Simulation summary

With HSE03, we obtain for neutral interstitial Ag in Rb$_2$PdAgF$_6$ (space group I4/mmm) (supercell of 30 atoms) (remark: doubtful: the run may have ended in a false, metastable or unconverged electronic or spin state) a density of states within about 0.4 eV of the Fermi energy of 0.122 states/eV per atom.

With MVS, we obtain for the (110) surface of K2Li2SnTe4 (space group Fmm2) (17.3 Å film) a conduction band minimum below the vacuum level of 3.96 eV.

With HSE, we obtain for AgAlSnTe$_4$ (space group I$\bar{4}$) a calculated widest DOS gap near the Fermi level E$_F$ of 1.173 eV and a calculated HOMO-LUMO energy gap ΔE$_{HL}$ of 1.173 eV.

With r²SCAN, we obtain for the (100) surface of Sc3Mo4 (space group I4/mmm) (4.8 Å film) a surface energy of 2.17 J/m2.

With PET-OMAD-S (machine-learned potential), we obtain for the (001) facet of Ba$_8$AuIn$_2$ (space group C2/m) (22.7 Å thin film) a surface energy of 0.35 J/m2.

With r²SCAN, we obtain for the (110) surface of HfAgZn (space group I4mm) (10.8 Å film) a work function of 4.12 eV.

With HSE, we obtain for a neutral Au vacancy (site 3 of 3) in Sr2Au4InGa3 (space group P-4m2) (30-atom cell) a density of states within about 0.4 eV of the Fermi energy of 0.394 states/eV per atom.

Calculations on BaSrGa$_4$Te$_8$ (space group C222) with r²SCAN yield an orientationally averaged effective hole mass (harmonic average) of 0.570 mₑ, a G$_{VRH}$ of 14.75 GPa, a Young's modulus (Voigt–Reuss–Hill average) of 36.79 GPa, a mixing enthalpy with respect to Cccm SrGa$_2$Te$_4$ and Cccm BaGa$_2$Te$_4$ of 1.240 meV atom⁻¹, a Poisson's ratio (Hill) of 0.247 and a polycrystalline longitudinal sound velocity of 2.914 km s⁻¹.

Calculations on a Mg dopant on a Sn site in chalcopyrite CdSnAs$_2$ (1 out of 8) with r²SCAN yield a substitution energy of 0.46 eV.

Calculations on a Pt dopant on a Si site in wadsleyite (Mg$_2$SiO$_4$) (space group Imma) (1 out of 8) with r²SCAN yield a net magnetic moment of the simulation cell (spin only) of 2 Bohr magnetons and a largest local magnetic moment (spin contribution) of 0.816 Bohr magnetons.

Calculations on SrCeI$_4$ (space group C2/c) with HSE (remark: doubtful) yield a calculated energy band gap of 0.65 eV.

Calculations on the (11$\bar{2}$0) facet of Hg$_2$Zn$_2$S$_3$Te (space group P3m1) (6.1 Å thin film) with HSE (remark: doubtful: it includes the strain energy of another functional's geometry) yield a surface energy of 0.15 J/m2.

With HSE12s+SOC, we obtain for the (010) facet of Ba$_6$PtS$_5$ (space group C2/m) (13.4 Å thin film) an ionisation energy of 4.54 eV.

With MACE-MPA-0 (machine-learned potential), we obtain for Heusler ZrCu$_2$In a volume per atom of 16.7 Å3/atom. Experiment gives it a volume of 16.15 Å³/atom (diffraction).

With r²SCAN, we obtain for ThRhSb (space group F$\bar{4}$3m) a unit-cell parameter a of 6.703 Å. Experiment gives it a = 6.663 Å (MgAgAs type).

With GGA-PBEsol, we obtain for Li$_3$VO$_4$ (space group P2/c) an effective mass of electrons of 3.27 mₑ.

With r²SCAN, we obtain for the (010) facet of γ-CsPbI$_3$ (9.5 Å thin film) a surface energy of 0.16 J/m2.

With PBEsol+DMFT, we obtain for Sr$_2$MgRhO$_6$ (space group R$\bar{3}$) (remark: not the ground state) a maximum PM-phase persistent d-shell moment of 1.492 Bohr magnetons and a largest instantaneous d-electron local moment of 2.044 Bohr magnetons.

With WC, we obtain for a Zn dopant on a Ga site (site 1 of 3) in Ca$_3$Ga$_5$ (space group P2$_1$/m) (1 out of 20) a density of states within about 0.4 eV of the Fermi energy of 0.335 states/eV per atom.

Calculations on Ba4Cd2As3P (space group Cm) with GGA-PBEsol yield a calculated energy band gap of 0.60 eV.

With GGA-PBEsol, we obtain for an As dopant on a S site (site 3 of 3) in MgCdSSe (space group P3m1) (1 out of 9) (remark: doubtful) a calculated widest DOS gap near the Fermi level E$_F$ of 1.010 eV.

With HISS, we obtain for the (100) surface of Pd2Au5Ag2 (space group C2/m) (8.5 Å film) (remark: doubtful) a work function of 4.79 eV.

Calculations on Al substituting for V in Sr3V2O8 (space group R-3m) (25% Al) with HSE yield a net magnetic moment of the simulation cell (spin only) of 2 Bohr magnetons.

Calculations on a C dopant on a Se site in Zr$_3$Se$_2$ (space group I4/mmm) (3.85% C-doped) with r2SCAN+SOC yield a density of states within about 0.4 eV of the Fermi energy of 0.463 states/eV per atom.